With r²SCAN, we obtain for a neutral Bi vacancy in La2Pd2Bi in P4/mbm (30-atom cell) (remark: doubtful: the result may have an error that comes from the set-up or the analysis) a mean outward shift of the defect site's first shell of neighbours of 0.007 Å.
Calculations on the (010) surface of Cu2SiSe3 in Cc (17.4 Å film) with PBEsol+U yield a computed band gap of 0.6 eV.
With LDA, we obtain for ordered HfTe0.5Se3.5 in Pm (remark: doubtful: it includes the strain energy of another functional's geometry) an energy of mixing from HfTe4 and HfSe4 in the P4/mcc structure of 1.444 meV/atom.
With r2SCAN+SOC, we obtain for Ti(V) in zirconium vanadium germanide ZrVGe in I4/mmm (1 in 10) a density of states within about 0.4 eV of the Fermi level of 0.593 states/eV per atom.
Calculations on the (100) surface of plutonium copper silicide PuCu2Si2 in I4/mmm (7.9 Å film) with r²SCAN (remark: not the ground state; doubtful: the cell isn't fully relaxed) yield a net moment of 1.1 μB/atom.
Calculations on Al5NAs4 in Cm with DD-r2SCANH yield a computed widest gap near the Fermi level of 1.595 eV and a computed gap between filled and empty levels of 1.595 eV.
Calculations on Mo(V) in A15 V3Sn (1 in 24) with HSE06 yield a density of states within about 0.4 eV of the Fermi level of 0.826 states/eV per atom.
With r²SCAN, we obtain for BiSbS3 in C2/m a computed band gap of 0.8 eV.
Calculations on neutral V(Mn) (site 1 of 2) in Sr-Mn-Bi compound SrMnBi2 in C2 (32-atom cell, from the pure elements) with PBEsol (remark: doubtful) yield a defect formation energy of -0.2 eV.
With EAM (force field), we obtain for Cu3AgAl3 in P1 a volume of 15 Å³/atom.
With HSE06, we obtain for Pd substituting for Ni in wolframite-type NiMoO4 in P2/c (1 in 4) (remark: doubtful: a missing or small moment may come from starting with too little spin, or none) a computed widest gap near the Fermi level of 1.363 eV, a computed gap between filled and empty levels of 0.000 eV and a net spin moment of the cell of 6 μB. In the lab, undoped NiMoO4 (P2/c) shows a band gap of 1.7 eV (polycrystal, 295 K, optical reflectance edge).
With r2SCAN+D3(BJ), we obtain for Sb(Se) (site 1 of 2) in selenium disulfide (SeS2) in P1 (1 in 12) a net spin moment of the cell of 1 μB and a largest spin moment on one atom of 0.352 μB.
Calculations on the La-Y-Ga compound LaY2Ga2 in Fmmm with PBEsol yield a computed band gap of 0.0 eV.
With SCAN, we obtain for rutile-type iridium oxide a density of states within about 0.4 eV of the Fermi level of 0.471 states/eV per atom.
With HSE12s, we obtain for Nb(Ti) in Ti-Ir compound TiIr3 in P63/mmc (1 in 6) a density of states within about 0.4 eV of the Fermi level of 0.494 states/eV per atom.
Calculations on In4AlPAs4 in I-4m2 with PBEsol yield a shear modulus (Hill average) of 29.83 GPa, a Young's modulus (Hill average) of 76.93 GPa, an elastic constant C11 of 107.7 GPa, an elastic constant C12 of 27.82 GPa and an elastic constant C13 of 47.73 GPa.
With HSE06, we obtain for La(Ta) in wolframite-type gallium tantalate (1 in 8) a lattice constant a of 4.649 Å, a lattice constant b of 5.603 Å, a lattice constant c of 5.023 Å, a mean distance from the doped site to its 6 nearest neighbours of 2.352 Å and a change in volume per atom of 2.922 %.
With OFR2, we obtain for a neutral Te-on-Pb antisite (site 2 of 3) in MgPb3Se2Te2 in R3m (32-atom cell, from the pure elements) (remark: doubtful: it includes the strain energy of another functional's geometry) a defect formation energy of 2.0 eV.
Calculations on Mn substituting for Nb in NbAs2 in C2/m (1 in 16) with OFR2 (remark: doubtful: it includes the strain energy of another functional's geometry) yield a substitution energy of 2.0 eV.
With HSE06, we obtain for neutral V(Y) in strontium yttrium platinum phosphide SrYPt2P2 in P-3m1 (24-atom cell, from the pure elements) (remark: doubtful: it includes the strain energy of another functional's geometry) a defect formation energy of 5.9 eV.
Calculations on a sheet of V2CrS6 in C2/m (2 layers) with r²SCAN (remark: doubtful: the cells may differ in a second way, such as a distortion that only some of them made, so their differences needn't come from the stated change) yield a work function of 6.0 eV.
With r²SCAN, we obtain for a neutral H interstitial in C in Fd-3m (54-atom cell) a largest shift of a host atom of 0.345 Å.
With PBEsol, we obtain for the (010) surface of zinc tin arsenide Zn2SnAs3 in Cc (6.1 Å film) a density of states within about 0.2 eV of the Fermi level of 0.786 states/eV per atom.
Calculations on the (100) surface of Sc-Mo compound Sc3Mo4 in I4/mmm (4.8 Å film) with HISS (remark: doubtful: it includes the strain energy of another functional's geometry) yield a surface energy of 2.3 J/m2.